Calculated properties

Crystal; Space group; Method; Result; observed
La3AgAl intermetallic; C2/m; r2SCAN; elastic constant (C46) 3.1 GPa; -
Mn3FeP2 (manganese iron phosphide); Pmc21; r2SCAN; "elastic constant (C44) 79.9 GPa; elastic constant (C55) 115 GPa; elastic constant (C66) 87.9 GPa"; -
Y2(SO4)3; C2/c; r2SCAN; "elastic constant (C11) 157 GPa; elastic constant (C12) 45.5 GPa; elastic constant (C13) 30.0 GPa; elastic constant (C22) 153 GPa; elastic constant (C23) 48.1 GPa; elastic constant (C33) 102 GPa"; -
KAsO3; P212121; r2SCAN; "elastic constant (C11) 62.3 GPa; elastic constant (C12) 17.1 GPa; elastic constant (C13) 12.1 GPa; elastic constant (C22) 41.0 GPa; elastic constant (C23) 10.2 GPa; elastic constant (C33) 34.3 GPa"; -
V2OF5; P1; r2SCAN+U; "elastic constant (C44) 62.9 GPa; elastic constant (C55) 63.7 GPa; elastic constant (C66) 55.4 GPa; elastic constant (C14) 29.4 GPa; elastic constant (C15) -1.3 GPa; elastic constant (C16) 1.4 GPa"; -
Hf3Mn2Ga6 intermetallic; Pmmn; r2SCAN; "elastic constant (C11) 217 GPa; elastic constant (C12) 53.5 GPa; elastic constant (C13) 52.2 GPa; elastic constant (C22) 216 GPa; elastic constant (C23) 68.5 GPa; elastic constant (C33) 219 GPa"; -
TlSbF4; P21/c; r2SCAN; "elastic constant (C11) 40.6 GPa; elastic constant (C12) 19.8 GPa; elastic constant (C13) 16.3 GPa; elastic constant (C22) 27.4 GPa; elastic constant (C23) 15.0 GPa; elastic constant (C33) 21.2 GPa"; -
Y3AuAl2 intermetallic; P4/mmm; r2SCAN; "elastic constant (C11) 102 GPa; elastic constant (C12) 45.7 GPa; elastic constant (C13) 67.2 GPa; elastic constant (C33) 83.3 GPa; elastic constant (C44) 52.7 GPa; elastic constant (C66) 52.9 GPa"; -
Cu2NiS3 (copper nickel sulfide); Cc; r2SCAN; elastic constant (C46) -9.9 GPa; -
Ta3Nb2Ir intermetallic; Cmmm; r2SCAN; "elastic constant (C11) 348 GPa; elastic constant (C12) 180 GPa; elastic constant (C13) 159 GPa; elastic constant (C22) 346 GPa; elastic constant (C23) 158 GPa; elastic constant (C33) 341 GPa"; -
Mg3HfAu4 intermetallic; P4/mmm; r2SCAN; "elastic constant (C11) 123 GPa; elastic constant (C12) 87.6 GPa; elastic constant (C13) 90.1 GPa; elastic constant (C33) 127 GPa; elastic constant (C44) 60.7 GPa; elastic constant (C66) 55.7 GPa"; -
CsCl-type TiFe; -; r2SCAN; "elastic constant (C11) 426 GPa; elastic constant (C12) 97.3 GPa; elastic constant (C44) 93.1 GPa"; C11 = 310 GPa (B2 (CsCl type), ultrasonic resonance and velocity), C12 = 86 GPa (B2 (CsCl type), ultrasonic resonance and velocity), C44 = 74.9 GPa (B2 (CsCl type), ultrasonic resonance and velocity)
La3Mg3IrPd2 intermetallic; P-62m; r2SCAN; "elastic constant (C11) 85.0 GPa; elastic constant (C12) 53.0 GPa; elastic constant (C13) 58.1 GPa; elastic constant (C33) 99.5 GPa; elastic constant (C44) 30.9 GPa"; -
Cs2PbCl6 (cesium lead chloride); Fm-3m; r2SCAN+rVV10; "elastic constant (C11) 23.0 GPa; elastic constant (C12) 11.7 GPa; elastic constant (C44) 11.1 GPa"; -
C10H8BrN3O2; P-1; r2SCAN+rVV10; "elastic constant (C44) 6.6 GPa; elastic constant (C55) 3.8 GPa; elastic constant (C66) 3.0 GPa; elastic constant (C14) 1.6 GPa; elastic constant (C15) -0.5 GPa; elastic constant (C16) -0.5 GPa"; -
C10H18N2NiO8; P21/c; r2SCAN+rVV10; "elastic constant (C11) 36.6 GPa; elastic constant (C12) 11.1 GPa; elastic constant (C13) 18.4 GPa; elastic constant (C22) 33.1 GPa; elastic constant (C23) 13.2 GPa; elastic constant (C33) 46.3 GPa"; -
Sc2Ru3Sn intermetallic; P-3m1; r2SCAN; "elastic constant (C11) 270 GPa; elastic constant (C12) 120 GPa; elastic constant (C13) 121 GPa; elastic constant (C33) 291 GPa; elastic constant (C44) 81.2 GPa; elastic constant (C14) 4.9 GPa"; -
Ba3(BO3)2; C2/m; r2SCAN; elastic constant (C46) 6.7 GPa; -
SrCa5Se6 (strontium calcium selenide); C2/m; r2SCAN+rVV10; elastic constant (C46) 10.7 GPa; -
BaLaPd2 intermetallic; P21/m; r2SCAN; "elastic constant (C11) 60.2 GPa; elastic constant (C12) 42.2 GPa; elastic constant (C13) 28.6 GPa; elastic constant (C22) 59.6 GPa; elastic constant (C23) 41.4 GPa; elastic constant (C33) 67.3 GPa"; -
Ba6Se5; C2/m; r2SCAN+rVV10; "elastic constant (C44) 25.6 GPa; elastic constant (C55) 25.9 GPa; elastic constant (C66) 19.0 GPa; elastic constant (C15) -9.1 GPa; elastic constant (C25) 9.1 GPa; elastic constant (C35) 0.1 GPa"; -
Mg3PN; Pnma; r2SCAN; "elastic constant (C44) 88.3 GPa; elastic constant (C55) 63.9 GPa; elastic constant (C66) 87.1 GPa"; -
Ta2Rh3Pt4 intermetallic; C2/m; r2SCAN; elastic constant (C46) 3.6 GPa; -
LaPd2ZnAl; I-4m2; r2SCAN; "elastic constant (C11) 122 GPa; elastic constant (C12) 77.4 GPa; elastic constant (C13) 93.1 GPa; elastic constant (C33) 127 GPa; elastic constant (C44) 28.4 GPa; elastic constant (C66) 4.0 GPa"; -